First-principles data

1. SrScRu2Ge2 (P4mm): r²SCAN volume per atom 21.2 Å³/atom
2. Hf2OSe (R3m, #160): HSE06 density of electronic states g(E) within roughly 0.2 eV on either side of the Fermi level 0.280 states/eV per atom, Fermi-surface average of v_F 5.278 10⁵ m/s
3. NaSnAs (P63mc): PBEsol on HSE06 bands + spin-orbit coupling (remark: doubtful) μ_e in the basal plane at room temperature 288.7 cm²/Vs
4. intermetallic Hf3Co4Zn (R-3m, #166): LDA magnetic moment per atom 0.17 Bohr magnetons per atom
5. CsRb2At3 (P-3m1), -0.5% biaxial strain in the (0001) plane: PBEsol volume per atom 54.2 Å³/atom
6. Sc7AlN8 (scandium aluminum nitride) (P4/mmm, #123): r²SCAN hole conductivity effective mass (directional harmonic mean) 0.351 mₑ
7. InCd2KTeSe3 (Cm, #8): PBEsol hole conductivity effective mass (directional harmonic mean) 0.286 mₑ, arithmetic mean of the Voigt and Reuss shear moduli 8.14 GPa, VRH Young's modulus 21.46 GPa, ω_max(Γ) of the simulation cell 203.9 cm^-1, Poisson's ratio ν_H in the Hill approximation 0.318, polycrystalline longitudinal sound velocity 2.489 km/s
8. fcc gold: N12 volume per atom 17.4 Å³/atom; vs measured: volume = 16.96 Å³/atom (diffraction)
9. LaPtAl3 (I4mm): LDA calculated band gap 0.00 eV
10. Sn2SiGe5 (Cm): r²SCAN lattice constant a 13.72 Å, lattice parameter b 4.145 Å, lattice parameter c 7.195 Å, volumetric mass density 5.180 g/cc, nearest-neighbor distance averaged over all atoms 2.482 Å, angle between the a and c axes of the conventional cell 99.94 degrees
11. KMg4As3 (P4/mmm): LDA ΔE_f -0.64 eV atom⁻¹
12. intermetallic Ba2SrIn2 (P-3m1, #164): MACE-MPA-0 (machine-learned potential) bulk modulus B 17 GPa